[r²SCAN shifted to the HSE06 gap] NaTa₃O₈ in Ibam: refractive index extrapolated to infinite wavelength = 2.17, ion-clamped dielectric constant = 4.73, n(589 nm) = 2.23, zero-frequency electronic birefringence Δn(0) = 0.092, birefringence (λ = 589 nm) = 0.107, Abbe number Vd = 30
[r²SCAN shifted to the HSE06 gap] BaAgB₉O₁₅ in R3c: refractive index extrapolated to infinite wavelength = 1.56, ion-clamped dielectric constant = 2.42, n(589 nm) = 1.57, zero-frequency electronic birefringence Δn(0) = 0.002, birefringence (λ = 589 nm) = 0.001, Abbe number Vd = 77
[r²SCAN+U shifted to the HSE06 gap] Rb₂InWF₆ in Fm3̄m: refractive index extrapolated to infinite wavelength = 1.72, ion-clamped dielectric constant = 2.95, n(589 nm) = 1.80, Abbe number Vd = 11, absorption threshold for vertical transitions at α = 1 μm⁻¹ = 3.20 eV, theoretical offset of the absorption onset above the band gap = 0.06 eV
[r²SCAN+rVV10 shifted to the HSE06 gap] C₈H₆N₂O in P2₁/c: refractive index extrapolated to infinite wavelength = 1.87, ion-clamped dielectric constant = 3.51, n(589 nm) = 1.95, zero-frequency electronic birefringence Δn(0) = 0.529, birefringence (λ = 589 nm) = 0.618, Abbe number Vd = 15
[r²SCAN shifted to the HSE06 gap] AgNO₃ (silver nitrate) in R3c: refractive index extrapolated to infinite wavelength = 1.85, ion-clamped dielectric constant = 3.43, n(589 nm) = 1.91, zero-frequency electronic birefringence Δn(0) = 0.363, birefringence (λ = 589 nm) = 0.407, Abbe number Vd = 20 [expt.: AgNO3 (Pbca): refractive index 1.744 (293 K)]
[r²SCAN+U shifted to the HSE06 gap] CsMgCrF₆ in P312: refractive index extrapolated to infinite wavelength = 1.43, ion-clamped dielectric constant = 2.03, n(589 nm) = 1.43, zero-frequency electronic birefringence Δn(0) = 0.008, birefringence (λ = 589 nm) = 0.008, Abbe number Vd = 79
[r²SCAN shifted to the HSE06 gap] Li₂O (lithium oxide) in P4₂/mnm: refractive index extrapolated to infinite wavelength = 1.63, ion-clamped dielectric constant = 2.64, n(589 nm) = 1.65, zero-frequency electronic birefringence Δn(0) = 0.120, birefringence (λ = 589 nm) = 0.132, Abbe number Vd = 35 [expt.: Li2O (Fm-3m): refractive index 1.644 (at 589.3 nm, 293 K), electronic permittivity 2.68 (infrared reflectivity)]
[r²SCAN+U shifted to the HSE06 gap] Zn₂VWO₆ in P2₁/c: refractive index extrapolated to infinite wavelength = 2.52, ion-clamped dielectric constant = 6.33, n(589 nm) = 2.49, zero-frequency electronic birefringence Δn(0) = 0.355, birefringence (λ = 589 nm) = 0.260, absorption threshold for vertical transitions at α = 1 μm⁻¹ = 1.38 eV
[r²SCAN shifted to the HSE06 gap] KBa₄Sb₃O₁₂ in Im3̄m: refractive index extrapolated to infinite wavelength = 1.94, ion-clamped dielectric constant = 3.78, n(589 nm) = 1.98, Abbe number Vd = 37, absorption threshold for vertical transitions at α = 1 μm⁻¹ = 4.52 eV, theoretical offset of the absorption onset above the band gap = 0.60 eV
[r²SCAN+U shifted to the HSE06 gap] Ca5Co2Sc2O12 in C2: refractive index extrapolated to infinite wavelength = 2.12, ion-clamped dielectric constant = 4.49, n(589 nm) = 2.23, zero-frequency electronic birefringence Δn(0) = 0.172, birefringence (λ = 589 nm) = 0.203, Abbe number Vd = 13
[r²SCAN+rVV10 shifted to the HSE06 gap] C11H12NO5P in P21: refractive index extrapolated to infinite wavelength = 1.68, ion-clamped dielectric constant = 2.84, n(589 nm) = 1.71, zero-frequency electronic birefringence Δn(0) = 0.187, birefringence (λ = 589 nm) = 0.203, Abbe number Vd = 34
[r²SCAN+U shifted to the HSE06 gap] CsCaUCl₆ in P3̄1c: refractive index extrapolated to infinite wavelength = 1.61, ion-clamped dielectric constant = 2.58, n(589 nm) = 1.63, zero-frequency electronic birefringence Δn(0) = 0.016, birefringence (λ = 589 nm) = 0.019, Abbe number Vd = 26
[r²SCAN shifted to the HSE06 gap] CaSnN₂ in Pna2₁: refractive index extrapolated to infinite wavelength = 2.28, ion-clamped dielectric constant = 5.18, n(589 nm) = 2.42, zero-frequency electronic birefringence Δn(0) = 0.037, birefringence (λ = 589 nm) = 0.052, absorption threshold for vertical transitions at α = 1 μm⁻¹ = 2.53 eV
[r²SCAN+rVV10 shifted to the HSE06 gap] RbNiPaSe₃ in Cmcm: refractive index extrapolated to infinite wavelength = 2.90, ion-clamped dielectric constant = 8.41, n(589 nm) = 3.56, zero-frequency electronic birefringence Δn(0) = 0.775, birefringence (λ = 589 nm) = 1.325, absorption threshold for vertical transitions at α = 1 μm⁻¹ = 1.46 eV
[r²SCAN+rVV10 shifted to the HSE06 gap] Co(NH₃)₃(CN)₃ in R3̄: refractive index extrapolated to infinite wavelength = 1.65, ion-clamped dielectric constant = 2.73, n(589 nm) = 1.67, zero-frequency electronic birefringence Δn(0) = 0.008, birefringence (λ = 589 nm) = 0.008, Abbe number Vd = 53
[r²SCAN+rVV10 shifted to the HSE06 gap] Ra2HfSe2S2 in I4/mmm: refractive index extrapolated to infinite wavelength = 2.54, ion-clamped dielectric constant = 6.43, n(589 nm) = 2.81, zero-frequency electronic birefringence Δn(0) = 0.011, birefringence (λ = 589 nm) = 0.009, absorption threshold for vertical transitions at α = 1 μm⁻¹ = 2.41 eV
[r²SCAN shifted to the HSE06 gap] ScMoO₄F in C2/m: refractive index extrapolated to infinite wavelength = 1.83, ion-clamped dielectric constant = 3.35, n(589 nm) = 1.87, zero-frequency electronic birefringence Δn(0) = 0.055, birefringence (λ = 589 nm) = 0.061, Abbe number Vd = 28
[r²SCAN+rVV10 shifted to the HSE06 gap] Au₂InAlTe₄ in I4̄: refractive index extrapolated to infinite wavelength = 3.40, ion-clamped dielectric constant = 11.5, n(589 nm) = 4.32, zero-frequency electronic birefringence Δn(0) = 0.015, birefringence (λ = 589 nm) = 0.270, absorption threshold for vertical transitions at α = 1 μm⁻¹ = 0.72 eV
[r²SCAN+rVV10 shifted to the HSE06 gap] CdGa₂Se₂S₂ in C2: refractive index extrapolated to infinite wavelength = 2.45, ion-clamped dielectric constant = 6.00, n(589 nm) = 2.60, zero-frequency electronic birefringence Δn(0) = 0.031, birefringence (λ = 589 nm) = 0.037, Abbe number Vd = 12
[r²SCAN shifted to the HSE06 gap + SOC] Ca₃BiP in Pm3̄m: refractive index extrapolated to infinite wavelength = 3.76, ion-clamped dielectric constant = 14.1, n(589 nm) = 3.65, absorption threshold for vertical transitions at α = 1 μm⁻¹ = 0.42 eV, theoretical offset of the absorption onset above the band gap = 0.19 eV, absorption threshold for vertical transitions at α = 10 μm⁻¹ = 1.21 eV
[r²SCAN shifted to the HSE06 gap + SOC] BaBiAlSe4 in P21/m: refractive index extrapolated to infinite wavelength = 2.89, ion-clamped dielectric constant = 8.37, n(589 nm) = 3.60, zero-frequency electronic birefringence Δn(0) = 0.168, birefringence (λ = 589 nm) = 0.667, absorption threshold for vertical transitions at α = 1 μm⁻¹ = 1.78 eV
[r²SCAN shifted to the HSE06 gap] Pr₂Cu₂O₅ in Pbam: refractive index extrapolated to infinite wavelength = 2.39, ion-clamped dielectric constant = 5.71, n(589 nm) = 2.55, zero-frequency electronic birefringence Δn(0) = 0.291, birefringence (λ = 589 nm) = 0.400, Abbe number Vd = 9.9
[r²SCAN shifted to the HSE06 gap] SrZrO₃ (strontium zirconate) in P4mm: refractive index extrapolated to infinite wavelength = 1.96, ion-clamped dielectric constant = 3.85, n(589 nm) = 2.00, zero-frequency electronic birefringence Δn(0) = 0.003, birefringence (λ = 589 nm) = 0.003, Abbe number Vd = 39
[r²SCAN+U shifted to the HSE06 gap] 4H-BaMnO₂: refractive index extrapolated to infinite wavelength = 2.04, ion-clamped dielectric constant = 4.18, n(589 nm) = 2.14, zero-frequency electronic birefringence Δn(0) = 0.052, birefringence (λ = 589 nm) = 0.080, absorption threshold for vertical transitions at α = 1 μm⁻¹ = 2.87 eV
[r²SCAN+rVV10 shifted to the HSE06 gap] TaHPo₂ in R3m: refractive index extrapolated to infinite wavelength = 3.71, ion-clamped dielectric constant = 13.8, n(589 nm) = 4.62, zero-frequency electronic birefringence Δn(0) = 0.286, birefringence (λ = 589 nm) = 0.426, absorption threshold for vertical transitions at α = 1 μm⁻¹ = 1.89 eV
[r²SCAN+rVV10 shifted to the HSE06 gap] C19H18FNO in P21: refractive index extrapolated to infinite wavelength = 1.74, ion-clamped dielectric constant = 3.04, n(589 nm) = 1.78, zero-frequency electronic birefringence Δn(0) = 0.132, birefringence (λ = 589 nm) = 0.154, Abbe number Vd = 24
[r²SCAN shifted to the HSE06 gap] CsIn₃ in I4̄m2: refractive index extrapolated to infinite wavelength = 5.84, ion-clamped dielectric constant = 34.1, n(589 nm) = 3.77, zero-frequency electronic birefringence Δn(0) = 1.222, birefringence (λ = 589 nm) = 0.896, absorption threshold for vertical transitions at α = 1 μm⁻¹ = 0.41 eV
[r²SCAN shifted to the HSE06 gap] Cs₃RhF₇ in P4/mbm: refractive index extrapolated to infinite wavelength = 1.60, ion-clamped dielectric constant = 2.55, n(589 nm) = 1.62, zero-frequency electronic birefringence Δn(0) = 0.001, birefringence (λ = 589 nm) = 0.001, absorption threshold for vertical transitions at α = 1 μm⁻¹ = 4.84 eV
[r²SCAN shifted to the HSE06 gap] CsPF6 in R-3m: refractive index extrapolated to infinite wavelength = 1.38, ion-clamped dielectric constant = 1.92, n(589 nm) = 1.39, zero-frequency electronic birefringence Δn(0) = 0.000, birefringence (λ = 589 nm) = 0.000, Abbe number Vd = 120
[r²SCAN+rVV10 shifted to the HSE06 gap] C₁₆H₁₅AgN₄O₃S in P1̄: refractive index extrapolated to infinite wavelength = 1.77, ion-clamped dielectric constant = 3.14, n(589 nm) = 1.83, zero-frequency electronic birefringence Δn(0) = 0.142, birefringence (λ = 589 nm) = 0.179, Abbe number Vd = 17
[r²SCAN+U shifted to the HSE06 gap] Sr5Cr3F19 in P1: refractive index extrapolated to infinite wavelength = 1.51, ion-clamped dielectric constant = 2.29, n(589 nm) = 1.52, zero-frequency electronic birefringence Δn(0) = 0.013, birefringence (λ = 589 nm) = 0.013, Abbe number Vd = 80
[r²SCAN shifted to the HSE06 gap] Ca₅Al₂Ge₂N₈ in Pbcn: refractive index extrapolated to infinite wavelength = 2.20, ion-clamped dielectric constant = 4.83, n(589 nm) = 2.28, zero-frequency electronic birefringence Δn(0) = 0.052, birefringence (λ = 589 nm) = 0.064, Abbe number Vd = 21